Simulation summary

Within HSE, Cl6MnTi (R-3) is found to have a theoretical band gap of 2.62 eV. Within HSE06+D3, GaS (gallium(II) sulfide) (P-3m1) is found to have a theoretical band gap of 2.55 eV. In experiments on GaS (phase not stated), the band gap is 2.5 eV (indirect, bulk). Fe13Ge3 (Pm-3m) (+1.5% biaxial strain in the (001) plane) was studied in HSE, where its theoretical band gap equals 0.00 eV. Within HSEsol, chalcopyrite zinc silicon arsenide is found to have a theoretical band gap of 1.73 eV. As measured, ZnSiAs2 (I-42d) has a band gap of 1.7 eV (chalcopyrite, 300 K, direct). Within HSE03, Pb2AuO2I (R-3m) is found to have a theoretical band gap of 2.40 eV. Within GGA-PBEsol, Hg2CdTe3 (I4/mmm) is found to have a theoretical band gap of 0.00 eV. CoRu2W (Pmm2) was studied in HSE, where its theoretical band gap equals 0.00 eV. Li2MoF6 (lithium hexafluoromolybdate(IV)) (P312) was studied in WC, where its theoretical band gap equals 0.00 eV. Pt5Ru (Cmmm) was studied in LDA, where its theoretical band gap equals 0.00 eV. Cd3SnTe5Zn (R3m) was studied in HISS, where its theoretical band gap equals 0.00 eV. Within r²SCAN, Hg2Cd4S3Se3 (P3m1) (at 1 GPa) is found to have a theoretical band gap of 0.44 eV. MoRh8Ta (Cmmm) (+2% (001) biaxial strain, out-of-plane dimension fixed) was studied in HSE, where its theoretical band gap equals 0.00 eV. Within GGA-PBEsol, FeNiRh2Zr8 (P4212) ((001) biaxial strain, ε = -1.5%) is found to have a theoretical band gap of 0.00 eV. Within HSE, F4Tl2Zn (I4/mmm) ((001) biaxial strain, ε = -2%) is found to have a theoretical band gap of 4.79 eV. C8H6S2 (P21/c) (under uniaxial strain of +1.5% in the [001] direction) was studied in HSE06+D3, where its theoretical band gap equals 3.46 eV. Within DD-RSH-CAM, beta-PbO (Pbcm) (+3.6% biaxial strain in the (100) plane) is found to have a theoretical band gap of 3.34 eV. In the lab, unstrained PbO (orthorhombic beta, Pbcm) shows a band gap of 2.5 eV.